{"formula": "La3BiO", "sg": "Pm-3m", "xc": "r²SCAN+rVV10", "bulk modulus [GPa]": 77}
{"formula": "Ni₅Zn₂Ge", "sg": "I4/mmm, No. 139", "xc": "DFT (r2SCAN)", "bulk modulus [GPa]": 188}
{"formula": "ordered MgSn₀.₅Si₀.₅N₂", "sg": "I-42m, No. 121", "xc": "r²SCAN+rVV10", "bulk modulus [GPa]": 166}
{"formula": "monoclinic Eu₂SiO₄", "xc": "DFT (r2SCAN)", "bulk modulus [GPa]": 96}
{"formula": "TlLaS₂", "sg": "R-3m, No. 166", "xc": "DFT (r2SCAN)", "bulk modulus [GPa]": 44}
{"formula": "Fe₅Co₆Ga", "sg": "Immm, No. 71", "xc": "DFT (r2SCAN)", "bulk modulus [GPa]": 203}
{"formula": "Sr₂ZrO₄", "sg": "P4₂/ncm, No. 138", "xc": "DFT (r2SCAN)", "bulk modulus [GPa]": 125}
{"formula": "Dy₆Mn₂₃", "sg": "Fm-3m, No. 225", "xc": "DFT (r2SCAN)", "bulk modulus [GPa]": 68}
{"formula": "ThNiAl", "sg": "P-62m, No. 189", "xc": "DFT (r2SCAN)", "bulk modulus [GPa]": 109}
{"formula": "pyrite-type PdSb₂", "xc": "DFT (r2SCAN)", "bulk modulus [GPa]": 96}
{"formula": "In3Se4", "sg": "R-3m", "xc": "DFT (PBEsol)", "bulk modulus [GPa]": 33}
{"formula": "Nb₂CuAl₃", "sg": "P4₃32, No. 212", "xc": "DFT (r2SCAN)", "bulk modulus [GPa]": 163}
{"formula": "MnFeAl", "sg": "P4/nmm, No. 129", "xc": "DFT (r2SCAN)", "bulk modulus [GPa]": 108}
{"formula": "Ca3Ge2P4", "sg": "P21/c", "xc": "DFT (r2SCAN)", "bulk modulus [GPa]": 58}
{"formula": "Ba4RhO6", "sg": "I4/mmm", "xc": "DFT (r2SCAN)", "bulk modulus [GPa]": 99}
{"formula": "Ti₃Pd₄Zn₄", "sg": "C2/m, No. 12", "xc": "DFT (r2SCAN)", "bulk modulus [GPa]": 135}
{"formula": "ScGa(BO₃)₂", "sg": "R-3, No. 148", "xc": "DFT (r2SCAN)", "bulk modulus [GPa]": 194}
{"formula": "Li₂PdH₂", "sg": "I4/mmm, No. 139", "xc": "r²SCAN+rVV10", "bulk modulus [GPa]": 50}
{"formula": "Ca₄GdBi₃", "sg": "P-31m, No. 162", "xc": "DFT (r2SCAN)", "bulk modulus [GPa]": 39}
{"formula": "BaSnF6", "sg": "R-3", "xc": "r²SCAN+rVV10", "bulk modulus [GPa]": 50}
{"formula": "Sr3Ni4In4", "sg": "I-43m", "xc": "DFT (r2SCAN)", "bulk modulus [GPa]": 66}
{"formula": "LaPdIn", "sg": "P-62m", "xc": "r²SCAN+rVV10", "bulk modulus [GPa]": 84}
{"formula": "Li₂SiS₃", "sg": "Cc, No. 9", "xc": "r²SCAN+rVV10", "bulk modulus [GPa]": 41}
{"formula": "ZnC₃O₃N₅H₅", "sg": "Cc, No. 9", "xc": "r²SCAN+rVV10", "bulk modulus [GPa]": 37}
{"formula": "CaPtSn", "sg": "Pnma, No. 62", "xc": "DFT (r2SCAN)", "bulk modulus [GPa]": 89}
{"formula": "V5B6", "sg": "Cmmm", "xc": "DFT (r2SCAN)", "bulk modulus [GPa]": 291}
{"formula": "NaGaW2O8", "sg": "P2/c", "xc": "r²SCAN+U", "bulk modulus [GPa]": 105}
{"formula": "Cr₂AlB₂ MAB phase", "xc": "DFT (r2SCAN)", "bulk modulus [GPa]": 206}
{"formula": "ScTiGe₄", "sg": "Amm2, No. 38", "xc": "DFT (r2SCAN)", "bulk modulus [GPa]": 99}
{"formula": "CsCu₃TiSe₄", "sg": "P2₁/m, No. 11", "xc": "DFT (r2SCAN)", "bulk modulus [GPa]": 24}
{"formula": "Sc₂TiN₃", "sg": "P-3m1, No. 164", "xc": "DFT (r2SCAN)", "bulk modulus [GPa]": 240}
{"formula": "layered perovskite Sr₂IrO₄", "observed": "bulk modulus 162 GPa (20 K, synchrotron powder XRD in a diamond anvil cell with helium)", "xc": "DFT (r2SCAN)", "bulk modulus [GPa]": 142}